{"formula": "tetragonal TiCuAu", "sg": "I4mm", "xc": "MACE-MPA-0 (machine-learned potential)", "G_VRH [GPa]": 50.27, "VRH-averaged elastic modulus E [GPa]": 135.6, "elastic stiffness c11 [GPa]": 171.2, "elastic stiffness c12 [GPa]": 150.0, "elastic stiffness c13 [GPa]": 113.1, "elastic stiffness c33 [GPa]": 256.8}
{"formula": "tetragonal TaIr2In", "sg": "I4/mmm", "xc": "PET-OMAD-S (machine-learned potential)", "G_VRH [GPa]": 105.2, "VRH-averaged elastic modulus E [GPa]": 276.8, "elastic stiffness c11 [GPa]": 342.8, "elastic stiffness c12 [GPa]": 208.8, "elastic stiffness c13 [GPa]": 187.5, "elastic stiffness c33 [GPa]": 403.1}
{"formula": "Al4BAs5", "sg": "R3m", "xc": "GFN1-xTB (tight binding)", "G_VRH [GPa]": 26.45, "VRH-averaged elastic modulus E [GPa]": 71.42, "elastic stiffness c11 [GPa]": 116.4, "elastic stiffness c12 [GPa]": 64.31, "elastic stiffness c13 [GPa]": 51.13, "elastic stiffness c33 [GPa]": 150.9}
{"formula": "monoclinic Ga4AlP2BiSb2", "sg": "Cm", "xc": "PET-MAD-S 1.6 (machine-learned potential)", "G_VRH [GPa]": 35.36, "VRH-averaged elastic modulus E [GPa]": 87.99, "maximum zone-centre vibrational frequency of the computational cell [cm^-1]": 397.9, "ΔH_mix relative to Ga4AlP2Sb3 (Cm) and Ga4AlP2Bi3 (Cm) [meV per atom]": 3.641, "Poisson's ratio (Hill)": 0.244, "longitudinal sound speed in the polycrystalline material [km/s]": 4.437}
{"formula": "B7N2P4As", "sg": "R3m", "xc": "PET-OMat-S (machine-learned potential)", "G_VRH [GPa]": 119.1, "VRH-averaged elastic modulus E [GPa]": 289.6, "elastic stiffness c11 [GPa]": 295.4, "elastic stiffness c12 [GPa]": 126.5, "elastic stiffness c13 [GPa]": 57.15, "elastic stiffness c33 [GPa]": 464.3}
{"formula": "PtAgCu2", "sg": "P4mm", "xc": "EAM (force field)", "remark": "doubtful: it relaxed to a cell whose proportions differ from the given one's by over 8%", "G_VRH [GPa]": 42.62, "VRH-averaged elastic modulus E [GPa]": 115.5, "elastic stiffness c11 [GPa]": 212.4, "elastic stiffness c12 [GPa]": 86.21, "elastic stiffness c13 [GPa]": 115.3, "elastic stiffness c33 [GPa]": 149.2}
{"formula": "trigonal Al2GaP3Ge3S3", "sg": "P31m", "xc": "PET-OMat-S+D3(BJ) (machine-learned potential)", "G_VRH [GPa]": 28.26, "VRH-averaged elastic modulus E [GPa]": 67.61, "maximum zone-centre vibrational frequency of the computational cell [cm^-1]": 435.3, "ΔH_mix relative to AlPGeS (P3m1) and GaPGeS (P3m1) [meV per atom]": -2.588, "Poisson's ratio (Hill)": 0.196}
{"formula": "zinc blende gallium(III) nitride", "sg": "F-43m", "xc": "PET-OMAD-S (machine-learned potential)", "G_VRH [GPa]": 99.98, "VRH-averaged elastic modulus E [GPa]": 252.9, "elastic stiffness c11 [GPa]": 260.4, "elastic stiffness c12 [GPa]": 138.8, "elastic stiffness c44 [GPa]": 139.5, "Poisson's ratio (Hill)": 0.265, "observed": "C11 = 285 GPa (4.7 K, picosecond acoustics); GaN (F-43m): Young's modulus = 293 GPa (film, Berkovich nanoindentation), C12 = 149 GPa (film, 515 nm, 295 K, surface Brillouin scattering), C44 = 157.7 GPa (film, 515 nm, 295 K, surface Brillouin scattering); GaN (P63mc): Poisson's ratio = 0.183 (298 K); GaN (hexagonal, P63mc): shear modulus = 121 GPa (Voigt average of measured single-crystal stiffnesses)"}
{"formula": "AgCuAl2", "sg": "I-4m2", "xc": "PET-OMat-S (machine-learned potential)", "G_VRH [GPa]": 14.06, "VRH-averaged elastic modulus E [GPa]": 40.07, "elastic stiffness c11 [GPa]": 120.9, "elastic stiffness c12 [GPa]": 82.45, "elastic stiffness c13 [GPa]": 57.27, "elastic stiffness c33 [GPa]": 160.5}
{"formula": "fluorite CdF2", "sg": "Fm-3m", "xc": "DFT-PBEsol", "G_VRH [GPa]": 31.32, "VRH-averaged elastic modulus E [GPa]": 85.71, "elastic stiffness c11 [GPa]": 181.5, "elastic stiffness c12 [GPa]": 71.99, "elastic stiffness c44 [GPa]": 21.16, "observed": "shear modulus = 33 GPa, C11 = 184 GPa (fluorite, single crystal, 295 K), C12 = 68 GPa (fluorite, single crystal, 300 K, ultrasonic), C44 = 21.75 GPa (fluorite, single crystal, 300 K, ultrasonic)"}
{"formula": "tetragonal Li2CuAsS4", "sg": "I-42m", "xc": "DFT-PBEsol", "G_VRH [GPa]": 18.61, "VRH-averaged elastic modulus E [GPa]": 49.52, "elastic stiffness c11 [GPa]": 71.65, "elastic stiffness c12 [GPa]": 48.76, "elastic stiffness c13 [GPa]": 34.48}
{"formula": "tetragonal Ru3NiSi2", "sg": "P-4m2", "xc": "PET-OMat-S (machine-learned potential)", "G_VRH [GPa]": 40.88, "VRH-averaged elastic modulus E [GPa]": 114.9, "elastic stiffness c11 [GPa]": 251.9, "elastic stiffness c12 [GPa]": 198.7, "elastic stiffness c13 [GPa]": 155.1, "elastic stiffness c33 [GPa]": 308.1}
{"formula": "monoclinic Nb4As3P", "sg": "C2", "xc": "PET-OMAD-S (machine-learned potential)", "G_VRH [GPa]": 79.16, "VRH-averaged elastic modulus E [GPa]": 204.1, "maximum zone-centre vibrational frequency of the computational cell [cm^-1]": 338.6, "ΔH_mix relative to NbAs (I41md) and NbP (I41md) [meV per atom]": 8.893, "Poisson's ratio (Hill)": 0.289, "longitudinal sound speed in the polycrystalline material [km/s]": 5.866}
{"formula": "rhombohedral CdHg6Se7", "sg": "R3m", "xc": "DFT-PBEsol", "G_VRH [GPa]": 14.47, "VRH-averaged elastic modulus E [GPa]": 39.71, "elastic stiffness c11 [GPa]": 76.56, "elastic stiffness c12 [GPa]": 41.90, "elastic stiffness c13 [GPa]": 36.76, "elastic stiffness c33 [GPa]": 80.85}
{"formula": "tetragonal CaTi2Ir3", "sg": "P4/mmm", "xc": "SevenNet-0 (machine-learned potential)", "G_VRH [GPa]": 31.77, "VRH-averaged elastic modulus E [GPa]": 88.70, "elastic stiffness c11 [GPa]": 174.2, "elastic stiffness c12 [GPa]": 127.8, "elastic stiffness c13 [GPa]": 114.1, "elastic stiffness c33 [GPa]": 221.9}
{"formula": "trigonal CsIrO2", "sg": "P-3m1", "xc": "DFT-PBEsol", "G_VRH [GPa]": 52.52, "VRH-averaged elastic modulus E [GPa]": 138.0, "elastic stiffness c11 [GPa]": 290.6, "elastic stiffness c12 [GPa]": 82.52, "elastic stiffness c13 [GPa]": 35.21}
{"formula": "trigonal magnesium metaphosphate", "sg": "P-31m", "xc": "PET-OMAD-S (machine-learned potential)", "G_VRH [GPa]": 114.2, "VRH-averaged elastic modulus E [GPa]": 281.5, "elastic stiffness c11 [GPa]": 487.3, "elastic stiffness c12 [GPa]": 149.9, "elastic stiffness c13 [GPa]": 54.87, "elastic stiffness c33 [GPa]": 228.1}
{"formula": "monoclinic Ca3HfZr2Sb6", "sg": "Cm", "xc": "PET-MAD-S 1.6 (machine-learned potential)", "G_VRH [GPa]": 31.22, "VRH-averaged elastic modulus E [GPa]": 79.09, "maximum zone-centre vibrational frequency of the computational cell [cm^-1]": 194.7, "ΔH_mix relative to CaZrSb2 (R3m) and CaHfSb2 (R3m) [meV per atom]": 0.145, "Poisson's ratio (Hill)": 0.267, "longitudinal sound speed in the polycrystalline material [km/s]": 4.086}
{"formula": "Sc3LiAl2", "sg": "P4/mmm", "xc": "DFT-PBEsol", "G_VRH [GPa]": 34.15, "VRH-averaged elastic modulus E [GPa]": 84.72, "elastic stiffness c11 [GPa]": 81.48, "elastic stiffness c12 [GPa]": 37.10, "elastic stiffness c13 [GPa]": 48.00, "elastic stiffness c33 [GPa]": 62.00}
{"formula": "tetragonal LaCo2Ga2", "sg": "I4/mmm", "xc": "MACE-MPA-0 (machine-learned potential)", "G_VRH [GPa]": 33.59, "VRH-averaged elastic modulus E [GPa]": 89.01, "elastic stiffness c11 [GPa]": 130.7, "elastic stiffness c12 [GPa]": 53.62, "elastic stiffness c13 [GPa]": 67.66, "elastic stiffness c33 [GPa]": 124.6}
{"formula": "monoclinic BiSbTe3", "sg": "P2/m", "xc": "rVV10", "G_VRH [GPa]": 19.64, "VRH-averaged elastic modulus E [GPa]": 49.42, "maximum zone-centre vibrational frequency of the computational cell [cm^-1]": 146.1, "ΔH_mix relative to Sb2Te3 (R-3m) and Bi2Te3 (R-3m) [meV per atom]": 1.583, "Poisson's ratio (Hill)": 0.258}
{"formula": "TaAgCu2", "sg": "P4/mmm", "xc": "PET-OMat-S (machine-learned potential)", "G_VRH [GPa]": 42.21, "VRH-averaged elastic modulus E [GPa]": 114.9, "elastic stiffness c11 [GPa]": 203.3, "elastic stiffness c12 [GPa]": 93.63, "elastic stiffness c13 [GPa]": 120.8, "elastic stiffness c33 [GPa]": 168.5}
{"formula": "In4AsP3", "sg": "Cm", "xc": "GFN1-xTB (tight binding)", "G_VRH [GPa]": 22.28, "VRH-averaged elastic modulus E [GPa]": 59.85, "Poisson's ratio (Hill)": 0.343, "Vickers hardness predicted by an empirical model [GPa]": 3.364, "longitudinal sound speed in the polycrystalline material [km/s]": 4.395, "polycrystalline shear wave velocity [km/s]": 2.147}
{"formula": "tetragonal ScCu5S", "sg": "P4/mmm", "xc": "SevenNet-l3i5 (machine-learned potential)", "G_VRH [GPa]": 18.25, "VRH-averaged elastic modulus E [GPa]": 51.48, "elastic stiffness c11 [GPa]": 106.7, "elastic stiffness c12 [GPa]": 100.6, "elastic stiffness c13 [GPa]": 74.55, "elastic stiffness c33 [GPa]": 146.8}